Simulation summary

According to LDA, GaAlNAs in P3m1 has an average DOS within approximately ±0.2 eV of the Fermi level of 0.151 states/eV per atom and an average band velocity magnitude at E<sub>F</sub> of 4.187 10⁵ m/s.
At the LDA level, SiO<sub>2</sub> in I4<sub>1</sub>/amd shows a formation energy of -2.98 eV atom⁻¹. Experiment gives SiO2 (P3121) a formation enthalpy of -910.9 kJ/mol (298 K, Kubaschewski thermochemical tables).
According to PBEsol, MoCr<sub>3</sub>O<sub>8</sub> in Cmmm (at 6 GPa) has a computed E<sub>g</sub> of 0.00 eV.
According to r²SCAN, CsRbPtI6 in F-43m (-0.8% biaxial strain in the (111) plane) (remark: doubtful) has a hole effective mass m<sub>h</sub>* harmonically averaged over directions of 0.858 mₑ.
According to r²SCAN, CrPC in R-3m has a computed E<sub>g</sub> of 0.00 eV.
According to HSE06, PbHfO<sub>3</sub> in Amm2 (on the lattice of PbTiO3) has a computed min. direct gap of 3.685 eV. When unstrained PbHfO3 (perovskite, Pbam) is measured, the band gap is 3.4 eV (optical measurement).
At the PBEsol level, Fe<sub>3</sub>GaO<sub>6</sub> in R3 (-0.5% biaxial strain in the (0001) plane) shows a largest atomic spin magnetic moment of 3.972 Bohr magnetons.
According to r²SCAN, fluorite-type PtSn<sub>2</sub> in Fm-3m has an average DOS within approximately ±0.2 eV of the Fermi level of 0.317 states/eV per atom, an average band velocity magnitude at E<sub>F</sub> of 9.327 10⁵ m/s, a Hill shear modulus of 27.55 GPa, a VRH Young's modulus of 76.00 GPa, a c<sub>11</sub> of 148.9 GPa and a c<sub>12</sub> of 83.03 GPa.
According to optB88-vdW, Hf<sub>3</sub>ZrO<sub>8</sub> in Cmmm (at 5 GPa) has a computed min. direct gap of 3.587 eV.
According to LDA, InGaAsSb in Pmm2 has a Debye temperature Θ<sub>D</sub> from the average sound velocity of 249.9 K.
At the HSE06@PBE level, In<sub>4</sub>Al<sub>2</sub>P<sub>5</sub>Sb in Pm (-1.5% uniaxial strain along [001]) shows a computed E<sub>g</sub> of 1.06 eV.
According to PBE, AlSbO<sub>4</sub> in C222<sub>1</sub> (at 1.5 GPa) has a calculated density of 3.598 g/cm^3, a mean nearest-neighbour distance of 1.788 angstrom and a shortest interatomic distance involving Al of 1.766 angstrom.
According to PBEsol, InGa<sub>3</sub>Al<sub>2</sub>N<sub>6</sub> in Cm has a m<sub>e</sub>* of 0.19 mₑ.
At the PBEsol level, InCoF<sub>4</sub> in P-43m (on the lattice of InTiF4) shows an average DOS within approximately ±0.2 eV of the Fermi level of 0.936 states/eV per atom and a largest atomic spin magnetic moment of 2.780 Bohr magnetons.
According to LDA, a sheet of Ge2SeTe (+0.5% biaxial strain in its plane) has a hole effective mass m<sub>h</sub>* harmonically averaged over directions of 0.093 mₑ, a strain energy E<sub>s</sub> of 0.492 meV atom⁻¹ and a mean in-plane stress (σ<sub>xx</sub> + σ<sub>yy</sub>)/2 (negative in compression) of 0.735 N/m.
At the MACE-MPA-0 (machine-learned potential) level, VSiO<sub>4</sub> in I4<sub>1</sub>md shows a bulk modulus K of 248 GPa.
At the PBEsol level, LaPd<sub>2</sub>Ga<sub>3</sub> in P6/mmm (+1.2% biaxial strain in the (10-10) plane) shows a cell volume per atom of 18.2 Å3/atom. Experiment gives unstrained LaPd2Ga3 (P6/mmm) a volume of 18.29 Å³/atom (diffraction).
At the PBEsol level, Ag<sub>3</sub>Bi in Pm-3m shows a bulk modulus K of 91 GPa.
At the r²SCAN level, InGa<sub>5</sub>As<sub>3</sub>Bi<sub>3</sub> in P3m1 (remark: doubtful: it includes the strain energy of another functional's geometry) shows a formation energy of -0.16 eV atom⁻¹.
According to PBE, tetragonal WO<sub>3</sub> in P4/ncc has a length of lattice vector a of 5.340 angstrom, a cell length c of 7.969 angstrom, a calculated density of 6.775 g/cm^3 and a mean nearest-neighbour distance of 1.842 angstrom. As measured, it has a = 5.288, c = 7.863 Å (diffraction). As measured, WO3 (P21/c) has a density of 7.27 g/cm³.
At the PBEsol level, InBTeF<sub>4</sub> in F-43m shows a Hill shear modulus of 2.74 GPa, a VRH Young's modulus of 8.02 GPa, a c<sub>11</sub> of 39.04 GPa, a c<sub>12</sub> of 32.99 GPa and a c<sub>44</sub> of 2.57 GPa.
At the r²SCAN level, Mn<sub>3</sub>PtO in P-4m2 (-0.8% uniaxial strain along [110]) shows a length of lattice vector a of 3.975 angstrom, a cell length c of 4.245 angstrom, a calculated density of 9.308 g/cm^3, a mean nearest-neighbour distance of 2.179 angstrom, a min. Mn–1NN distance of 1.991 angstrom and a d<sub>max</sub> from Mn to its first coordination shell of 2.123 angstrom.
According to LAK, MnBi<sub>2</sub>Te<sub>4</sub> in R-3m (remark: doubtful: it includes the strain energy of another functional's geometry) has a formation energy of -0.22 eV atom⁻¹.
According to r²SCAN, K<sub>2</sub>LiOs<sub>2</sub>O<sub>6</sub> in R-3 (remark: doubtful: it includes the strain energy of another functional's geometry) has a formation energy of -1.38 eV atom⁻¹.